| crystal | symmetry | system | experimental value | functional | remark | result |
|---|---|---|---|---|---|---|
| InGaAlSbP4 | Pm | - | - | PET-OMat-S (machine-learned potential) | - | highest Gamma-point phonon wavenumber of the calculated cell 392.2 cm^-1 |
| ZnInGaSe2STe | P1 | - | - | PBEsol | - | formation energy per atom -0.5 eV per atom |
| LaAgCdSb2 | P3m1, No. 156 | +1.5% shear deformation between [11-20] and [1-100] | - | PBEsol | - | lowest zone-centre optic mode frequency (negative when imaginary) 42.05 cm^-1 |
| CaZnOS | P6_3mc, No. 186 | - | - | SCAN | doubtful: it includes the strain energy of another functional's geometry | formation energy per atom -2.1 eV per atom |
| SeO2 | P4_2/mbc, No. 135 | under biaxial strain of -3% in the (001) plane | - | HSE06+D3(BJ) | - | calculated bandgap energy 5.1 eV |
| Ti3VC2Si2 | P3m1, No. 156 | same cell size and shape as Ti3VC2Ge2 | - | PBEsol | - | phonon resistivity ρph perpendicular to c at room temperature 28.74 μΩ cm; ρc (phonon-limited, 300 K) 42.20 μΩ cm; mean free path le of conduction electrons at room temperature 4.683 nm |
| KLiCu2Br4 | I222 | - | - | GW (G₀W₀@r2SCAN) | - | calculated bandgap energy 3.7 eV |
| TiSi4TaC6 | P3m1, No. 156 | under biaxial strain of +2.4% in the (10-10) plane | - | HSE06 | - | calculated bandgap energy 0.0 eV |
| LaPdGaN | P4/nmm | - | - | optB88-vdW | - | formation energy per atom -1.0 eV per atom |
| InGa2Al3Sb6 | Pmm2, No. 25 | - | - | PBEsol | - | CBM effective mass 0.04 mₑ |
| CaHgI2 | R-3m, No. 166 | under biaxial strain of +4.5% in the (11-20) plane | - | PET-OMat-S (machine-learned potential) | - | total energy per atom referenced to zero strain 5.960 meV/atom; mean in-plane normal stress in the tension-positive convention 0.397 GPa |
| V4WRu | P4/mmm, No. 123 | - | - | r2SCAN | - | average volume per atom 14 Å3/atom |
| ZnSiN2 | R-3m, No. 166 | +0.8% strain applied along the [0001] axis | - | mBJ | - | CBM effective mass 0.47 mₑ |
| Na2InGaTe4 | I-4, No. 82 | - | - | r2SCAN | without LO-TO splitting | highest-frequency Γ mode without LO–TO splitting 205 cm^-1 |
| MgCdSnSe2S | Cm, No. 8 | - | - | r2SCAN | doubtful | CBM effective mass 0.26 mₑ |
| Mg4ZnO5 | R-3m, No. 166 | under biaxial strain of -0.8% in the (0001) plane | - | PET-OMAD-S (machine-learned potential) | - | mean phonon thermal conductivity κph at a temperature of 300 K 13.54 W/(m·K); in-plane (⊥ c) lattice thermal conductivity at room temperature 16.62 W/(m·K); lattice contribution to the c-axis thermal conductivity at room temperature 7.382 W/(m·K); orientation-averaged phonon thermal conductivity at room temperature for isotopically pure material 14.34 W/(m·K) |
| AgCu2I4 | P-42m, No. 111 | under biaxial strain of +2.4% in the (001) plane | - | r2SCAN | without LO-TO splitting | highest-frequency Γ mode without LO–TO splitting 150 cm^-1 |
| Ga5P2As2Sb | I-4m2, No. 119 | - | - | HISS+SOC | - | calculated bandgap energy 1.5 eV |
| Pt2IrGe | Fmmm | - | - | PET-OMat-S (machine-learned potential) | - | formation energy per atom -0.2 eV per atom |
| Rh2ZnGe | Fm-3m, No. 225 | - | - | PBEsol | - | electron-phonon coupling constant λ 0.267; mean free path le of conduction electrons at room temperature 12.00 nm |
| TaMoCo6 | P4/mmm, No. 123 | - | - | r2SCAN+rVV10 | - | average volume per atom 11 Å3/atom |
| Ca2MgSe3 | P-3m1 | - | - | PBEsol | - | average volume per atom 24 Å3/atom |
| Mg2ScZn6 | P6/mmm, No. 191 | same cell size and shape as Mg2TiZn6 | - | PBEsol | - | electrical resistivity at 300 K 18 μΩ cm |
| CsCl-type FeAl | - | - | volume 12.32 Å³/atom (diffraction) | rSCAN | - | average volume per atom 12 Å3/atom |
| ZnTe | F-43m, No. 216 | under biaxial strain of -1.5% in the (001) plane | unstrained ZnTe (F-43m): volume 28.22 Å³/atom (diffraction) | r2SCAN+D3(BJ)+SOC | - | average volume per atom 28 Å3/atom |
| Pt3Se8 | R-3, No. 148 | - | - | vdW-DF2 | - | lowest zone-centre optic mode frequency (negative when imaginary) 37.31 cm^-1 |
| ScAl3N4 | Amm2 | at 2 GPa | - | r2SCAN | - | average volume per atom 11 Å3/atom |
| Sn2F3Br | Cmcm, No. 63 | - | - | LDA | - | calculated direct band gap 2.507 eV |
| Ca2HgI4 | R-3m, No. 166 | - | - | rVV10 | without LO-TO splitting | highest-frequency Γ mode without LO–TO splitting 223 cm^-1 |
| Mg2LaNbO6 | I4/m | - | - | PBEsol | - | lowest zone-centre optic mode frequency (negative when imaginary) -289.7 cm^-1 |
| Ag2TlGaSSe3 | P1, No. 1 | - | - | r2SCAN-L | - | average volume per atom 26 Å3/atom |
| FeRhCoSi | F-43m, No. 216 | - | - | LDA | - | density of states within about 0.2 eV of the Fermi energy 1.511 states/eV per atom; average electron speed at the Fermi level 1.905 10⁵ m/s; spin polarization near the Fermi level -70.09 %; largest on-site spin moment 2.704 μB |